## ordered NaBeAs0.5P0.5 (space group #12)
r2SCAN meta-GGA results
electron band mass: 0.56 m_0

## CuZrSe2 (space group P-3m1)
HSE06 hybrid DFT results
enthalpy of formation: -1.01 eV/atom

## L12 TiAl3 (space group #221), biaxially strained by -0.5% in the (001) plane
EAM (force field) results
cell volume per atom: 16.5 A^3/atom

## ordered BeZn1.5Cd0.5S2Te (space group #1)
PET-MAD-S 1.6+D3(BJ) (machine-learned potential) results
G_VRH: 33.46 GPa
polycrystalline Young's modulus (Hill): 86.13 GPa
highest zone-center phonon frequency of the computed cell: 568.0 1/cm
Poisson's ratio νH in the Hill approximation: 0.287
longitudinal acoustic velocity (polycrystalline average): 4.871 km s⁻¹
isotropic aggregate VS: 2.661 km s⁻¹

## ZnTe (space group #186)
r2SCAN meta-GGA results
cell volume per atom: 28.6 A^3/atom
lab value: ZnTe (F-43m): volume 28.08 Å³/atom (diffraction)

## ordered ZnS0.25Te0.75 (space group #156)
DFT-LDA results
calculated E_gap: 0.34 eV

## cubic NbCo2Sn
GGA-PBEsol results
net spin moment: 0.42 μB/atom
lab value: saturation moment per atom 0.13 μB (L2_1)

## Na2SnMg2Te4 (space group #12)
GGA-PBEsol results
remark: without LO-TO splitting
ω_max(Γ): 295 1/cm

## CaNb2O6 (space group C2/m)
GGA-PBEsol results
remark: without LO-TO splitting
ω_max(Γ): 847 1/cm
lab value: CaNb2O6 (Pbcn): highest zone-centre phonon 904 cm⁻¹ (powder, FT-Raman at room temperature)

## CuAuCdSnTe4 (space group #82)
PET-OMAD-S (machine-learned potential) results
G_VRH: 14.40 GPa
polycrystalline Young's modulus (Hill): 39.27 GPa
second-order elastic constant C11: 58.92 GPa
second-order elastic constant C12: 43.65 GPa
second-order elastic constant C13: 41.91 GPa
second-order elastic constant C33: 60.53 GPa

## Y6Co4NiPd (space group #139), +1.2% axial strain in the [100] direction
GGA-PBEsol results
density of states within about 0.4 eV of the Fermi energy: 0.619 states/eV per atom
degree of spin polarisation around EF: -5.13 %
largest single-site spin moment (m_max): 0.749 Bohr magnetons
energy relative to the unstrained structure: 0.768 meV/atom
uniaxial stress (+ tensile, − compressive): 1.206 GPa

## Cd3In3P3SeS2 (space group #8)
HISS results
calculated E_gap: 1.95 eV